Computed values

Calculations on C substituting for N (site 1 of 3) in HfZrNbN3 [C2] (1 in 15) with DFT-PBE yield a lattice constant a of 5.532 Å, a cell parameter along the b axis of 9.623 Å, a unit-cell parameter c of 3.201 Å, a doped-site bond distance d_avg, averaged over the 6 nearest neighbours of 2.249 Å and a ΔV/V (per-atom volumes) of 0.426 %. Calculations on a P substitutional on Si (P_Si) in wurtzite SiC (1-in-18 replacement) with DFT-PBE yield a lattice constant a of 3.094 Å, a unit-cell parameter c of 5.048 Å, a doped-site bond distance d_avg, averaged over the 4 nearest neighbours of 1.837 Å and a ΔV/V (per-atom volumes) of -0.389 %. Calculations on a Ni substitutional on Pt (Ni_Pt) in Fe6PtPd [P4/mmm, No. 123] (1-in-4 replacement) with DFT-PBE yield a lattice constant a of 5.282 Å, a unit-cell parameter c of 3.673 Å, a doped-site bond distance d_avg, averaged over the 12 nearest neighbours of 2.570 Å and a ΔV/V (per-atom volumes) of -1.373 %. With DFT-PBEsol, we obtain for Ti2NO [R-3m, No. 166] a lattice constant a of 2.985 Å and a unit-cell parameter c of 14.78 Å. Calculations on an Ag substitutional on Rh (Ag_Rh) (14-fold site) in Li2ZrRh4Bi [R-3m, No. 166] (6.25% Ag doping) with DFT-PBE yield a lattice constant a of 4.465 Å, a unit-cell parameter c of 22.05 Å, a doped-site bond distance d_avg, averaged over the 14 nearest neighbours of 2.960 Å and a ΔV/V (per-atom volumes) of 1.353 %. Calculations on an In substitutional on Pb (In_Pb) (site 1 of 3) in Sn2Pb3SSe4 [Cm, No. 8] (11.1% In doping) with DFT-r2SCAN yield a lattice constant a of 13.56 Å, a cell parameter along the b axis of 6.054 Å, a unit-cell parameter c of 9.566 Å, a doped-site bond distance d_avg, averaged over the 6 nearest neighbours of 2.975 Å and a ΔV/V (per-atom volumes) of -1.877 %. With DFT-PBE, we obtain for ordered NiGe0.5Si0.5 [Pmm2, No. 25] a lattice constant a of 3.205 Å, a cell parameter along the b axis of 3.266 Å, a unit-cell parameter c of 4.802 Å, a calculated density of 7.206 g/cm^3, an average nearest-neighbor distance ⟨dNN⟩ of 2.368 Å and a shortest interatomic distance of 2.336 Å. With DFT (LDA), we obtain for CuPt-ordered InAs0.5Sb0.5 [R3m, No. 160] a lattice constant a of 4.399 Å, a unit-cell parameter c of 21.58 Å, a calculated density of 5.873 g/cm^3, an average nearest-neighbor distance ⟨dNN⟩ of 2.651 Å and a shortest interatomic distance of 2.603 Å. Measurements on YPt3 (Pm-3m) find a = 4.075 Å (ordered Cu3Au type). Calculations on AuCu3-type YPt3 with DFT-PBEsol yield a lattice constant a of 4.062 Å. With DFT-PBE, we obtain for Se substituting for As (next to 3 Al and 1 In) in InAl2As3 [Imm2] (6.67% Se) (remark: doubtful: the k-mesh, or the interpolation on it, may be too coarse) a lattice constant a of 4.145 Å, a cell parameter along the b axis of 12.52 Å, a unit-cell parameter c of 5.889 Å and a ΔV/V (per-atom volumes) of 0.681 %. Calculations on RbBF4 [Cmcm, No. 63] with DFT-PBEsol yield a lattice constant a of 7.759 Å, a cell parameter along the b axis of 7.073 Å, a unit-cell parameter c of 7.946 Å, a calculated density of 2.624 g/cm^3, an average nearest-neighbor distance ⟨dNN⟩ of 1.645 Å and an average bond length from Rb to its 8 closest atoms of 2.896 Å. Calculations on In3BNP3 [Amm2] with DFT-PBE yield a lattice constant a of 3.742 Å, a cell parameter along the b axis of 7.651 Å, a unit-cell parameter c of 10.98 Å, a calculated density of 4.883 g/cm^3, an average nearest-neighbor distance ⟨dNN⟩ of 2.106 Å and an average bond length from B to its 4 closest atoms of 2.082 Å. With DFT-PBE, we obtain for ordered Sr0.5Ca0.5WO4 [I-4, No. 82] a lattice constant a of 5.394 Å, a unit-cell parameter c of 11.79 Å, a calculated density of 6.033 g/cm^3, an average nearest-neighbor distance ⟨dNN⟩ of 1.922 Å and an average bond length from W to its 4 closest atoms of 1.799 Å. When WO3 (P6/mmm) is measured, a = 7.298, c = 3.899 Å (diffraction). Calculations on hexagonal WO3 [P6/mmm] with DFT-r2SCAN yield a lattice constant a of 7.381 Å and a unit-cell parameter c of 3.797 Å. As measured, NiTe2 (P-3m1) has a = 3.869, c = 5.308 Å (melonite, cadmium iodide type). With PBE+D3(BJ), we obtain for 1T-NiTe2 [P-3m1] a lattice constant a of 3.837 Å and a unit-cell parameter c of 5.121 Å. With DFT-PBEsol, we obtain for Mg3SSeTe [Imm2, No. 44] a lattice constant a of 4.274 Å, a cell parameter along the b axis of 4.278 Å, a unit-cell parameter c of 17.73 Å, a calculated density of 3.192 g/cm^3, an average nearest-neighbor distance ⟨dNN⟩ of 2.559 Å and a shortest interatomic distance of 2.482 Å. With DFT-PBEsol, we obtain for ordered In0.5Ga0.5Sb [Cm, No. 8] a lattice constant a of 6.440 Å, a cell parameter along the b axis of 5.654 Å, a unit-cell parameter c of 10.90 Å, a calculated density of 7.166 g/cm^3, an average nearest-neighbor distance ⟨dNN⟩ of 2.887 Å and a conventional unit cell angle β of 92.31 degrees. Calculations on ordered Hf0.5Ti0.5SeTe [P3m1, No. 156] with PBE+D3(BJ) yield a lattice constant a of 3.680 Å and a unit-cell parameter c of 12.57 Å. Calculations on TiTaCo6 [P4/mmm, No. 123] with DFT-PBEsol yield a lattice constant a of 3.559 Å, a unit-cell parameter c of 7.096 Å, a calculated density of 10.76 g/cm^3, an average nearest-neighbor distance ⟨dNN⟩ of 2.498 Å and an average bond length from Ta to its 12 closest atoms of 2.529 Å. Calculations on HfNbAlC [P-6m2, No. 187] with DFT-PBE yield a lattice constant a of 3.177 Å and a unit-cell parameter c of 28.50 Å. Calculations on a F substitutional on O (F_O) (4-fold site) in Ba2LaNbO6 [C2/m, No. 12] (8.33% F doping) with DFT-PBE yield a lattice constant a of 10.79 Å, a cell parameter along the b axis of 6.139 Å, a unit-cell parameter c of 6.247 Å, an average distance from the dopant site to its nearest neighbor of 2.350 Å and a ΔV/V (per-atom volumes) of 1.286 %. Calculations on Mg8S6SeTe [Cm] with DFT-PBEsol yield a lattice constant a of 27.51 Å, a cell parameter along the b axis of 4.100 Å, a unit-cell parameter c of 7.082 Å and a conventional unit cell angle β of 104.9 degrees. With DFT-PBEsol, we obtain for a Pb substitutional on Al (Pb_Al) in ordered Ga1.5Al0.5NP [P3m1, No. 156] (1-in-4 replacement) a lattice constant a of 3.548 Å, a unit-cell parameter c of 11.57 Å, a doped-site bond distance d_avg, averaged over the 4 nearest neighbours of 2.363 Å and a ΔV/V (per-atom volumes) of 3.877 %. Calculations on CdZn11 [Pmm2, No. 25] with DFT-PBE yield a lattice constant a of 2.804 Å, a cell parameter along the b axis of 13.83 Å and a unit-cell parameter c of 4.859 Å. In experiments on ZrN (Fm-3m), a = 4.62 Å (NaCl type (B1)) and the density is 7.32 g/cm³ (cubic, 293 K). With DFT-PBEsol, we obtain for cubic ZrN a lattice constant a of 4.552 Å, a calculated density of 7.410 g/cm^3, an average nearest-neighbor distance ⟨dNN⟩ of 2.276 Å and a shortest interatomic distance of 2.276 Å. With DFT-PBEsol, we obtain for InGaP2 [Pmn21] a lattice constant a of 3.989 Å, a cell parameter along the b axis of 8.020 Å, a unit-cell parameter c of 5.650 Å, a calculated density of 4.529 g/cm^3, an average nearest-neighbor distance ⟨dNN⟩ of 2.396 Å and a shortest interatomic distance of 2.351 Å. When CoTi (Pm-3m) is measured, a = 2.991 Å (bcc, X-ray diffraction). With DFT-PBE, we obtain for CsCl-type CoTi a lattice constant a of 2.984 Å, a calculated density of 6.673 g/cm^3, an average nearest-neighbor distance ⟨dNN⟩ of 2.584 Å and a shortest interatomic distance of 2.584 Å. With r2SCAN+D3(BJ), we obtain for ZrSnS4 [P-3m1, No. 164] a lattice constant a of 3.667 Å and a unit-cell parameter c of 11.76 Å. In experiments on SrAu5 (P6/mmm), a = 5.627, c = 4.616 Å (diffraction). With DFT-r2SCAN, we obtain for SrAu5 [P6/mmm, No. 191] (remark: doubtful: the k-mesh, or the interpolation on it, may be too coarse) a lattice constant a of 5.638 Å, a unit-cell parameter c of 4.641 Å, a calculated density of 13.94 g/cm^3, an average nearest-neighbor distance ⟨dNN⟩ of 2.897 Å and an average bond length from Sr to its 18 closest atoms of 3.519 Å. With DFT-PBEsol, we obtain for Co2PtNiSi4 [Pm, No. 6] a lattice constant a of 5.170 Å, a cell parameter along the b axis of 3.320 Å, a unit-cell parameter c of 5.773 Å, a calculated density of 8.111 g/cm^3, an average nearest-neighbor distance ⟨dNN⟩ of 2.281 Å and an average bond length from Pt to its 10 closest atoms of 2.565 Å. Calculations on a N substitutional on C (N_C) in Sc3PbC [P4/mmm, No. 123] ((001) biaxial strain ε∥ = -1.5% (ordered-cell indexing), 12.5% N) with DFT-PBE yield a lattice constant a of 4.492 Å, a unit-cell parameter c of 4.572 Å, a doped-site bond distance d_avg, averaged over the 6 nearest neighbours of 2.249 Å and a ΔV/V (per-atom volumes) of -0.245 %. In the lab, SnO (P4/nmm) shows a = 3.796 Å (litharge type (B10)) and a density of 6.45 g/cm³ (given as specific gravity). With PBE+D3(BJ), we obtain for α-SnO [P4/nmm] a lattice constant a of 3.838 Å, a unit-cell parameter c of 4.748 Å, a calculated density of 6.396 g/cm^3, an average nearest-neighbor distance ⟨dNN⟩ of 2.243 Å and an average spacing between adjacent layers of 4.748 Å.